Simulation summary

r²SCAN+D3(BJ) predicts that TaRe3S4Te4 (Pm) has an average volume per atom of 21.8 Å^3/atom.

DFT (r2SCAN) gives orthorhombic chromium diarsenide (CrAs2) (Pnnm, #58) (remark: not the ground state) an average volume per atom of 18.4 Å^3/atom.

PET-MAD-S 1.6+D3(BJ) (machine-learned potential) gives triclinic C6H22Cl4N2Sn (P-1, #2) an average volume per atom of 10.3 Å^3/atom. In experiments on it, the volume is 10.92 Å³/atom (297 K, diffraction).

r²SCAN+rVV10 predicts that tetragonal hafnium disulfide (HfS2) (P4_2/nmc, #137) has an average volume per atom of 20.1 Å^3/atom.

hybrid DFT (HSE06) gives orthorhombic Cu2Cd3Sn intermetallic (Cmmm, #65) an average volume per atom of 19.1 Å^3/atom.

hybrid DFT (HSE06) gives trigonal Na2Ta2Se3S (P3m1, #156) ((0001)-plane biaxial strain: +2%) an average volume per atom of 19.9 Å^3/atom.

DFT (PBEsol) predicts that Co2AuSn (P4/mmm) (-1% biaxial strain in the (100) plane) has an average volume per atom of 13.9 Å^3/atom.

DFT (r2SCAN) predicts that monoclinic sodium aluminum vanadium oxide Na2AlVO4 (P2/m, #10) (remark: not the ground state) has an average volume per atom of 9.9 Å^3/atom.

DFT (PBEsol) predicts that rhombohedral Hf6NO (R-3, #148) has an average volume per atom of 16.9 Å^3/atom.

DFT (PBEsol) gives tetragonal HfZr4Zn5 intermetallic (P4/mmm, #123) (uniaxial strain ∥ [100]: -0.8%) an average volume per atom of 17.7 Å^3/atom.

DFT (PBEsol) gives rhombohedral Sc2FeCo3 intermetallic (R-3m, #166) ((0001)-plane biaxial strain: +1.6%) an average volume per atom of 13.4 Å^3/atom.

PET-MAD-S 1.6 (machine-learned potential) predicts that Sn2GeSi5 (Imm2) has an average volume per atom of 24.0 Å^3/atom.

PET-OMat-S (machine-learned potential) gives Sr2RuFeO6 (C2/m) (-0.5% uniaxial strain along [100]) an average volume per atom of 12.4 Å^3/atom.

PET-MAD-S 1.6 (machine-learned potential) predicts that BaSrAu2Sn (Imm2) (Imm2 order with 47% unlike pairs) has an average volume per atom of 28.9 Å^3/atom.

DFT (r2SCAN) gives MgVF6 (P4/mmm) (P4/mmm order with 33% unlike pairs) an average volume per atom of 14.3 Å^3/atom.

r²SCAN+rVV10 gives trigonal SnAu2InBi intermetallic (P3m1, #156) an average volume per atom of 27.5 Å^3/atom.

vdW-DF3-opt1 predicts that tetragonal CBrN (P4/nmm, #129) (pressurized to 1 GPa) has an average volume per atom of 19.6 Å^3/atom.

hybrid DFT (HSE06) predicts that SrCa7Ni4 (P1) has an average volume per atom of 30.2 Å^3/atom.

DFT (PBEsol) gives tetragonal strontium lead molybdenum oxide SrPbMo2O8 (I-4, #82) (uniaxial strain ∥ [001]: +1.6%) an average volume per atom of 14.7 Å^3/atom.

DFT (PBEsol) gives rhombohedral Cd6S5Te (R3, #146) (uniaxial strain ∥ [1-100]: +0.5%) an average volume per atom of 26.2 Å^3/atom.

DFT (PBEsol) predicts that orthorhombic yttrium tantalum oxide Y3TaO7 (Cmcm, #63) ((010)-plane biaxial strain: -1%) has an average volume per atom of 12.8 Å^3/atom. In the lab, unstrained Y3TaO7 (C2221) shows a volume of 13.17 Å³/atom (diffraction).

DFT (PBEsol) gives hexagonal LaGd3Cd12 intermetallic (P-6m2, #187) an average volume per atom of 23.4 Å^3/atom.

hybrid DFT (HSE06) gives tetragonal copper mercury germanide Cu9Hg2Ge (P4/mmm, #123) an average volume per atom of 13.7 Å^3/atom.

MACE-MPA-0 (machine-learned potential) predicts that tetragonal Mn2Ir3Zn intermetallic (P4/mmm, #123) (remark: not the ground state) has an average volume per atom of 13.8 Å^3/atom.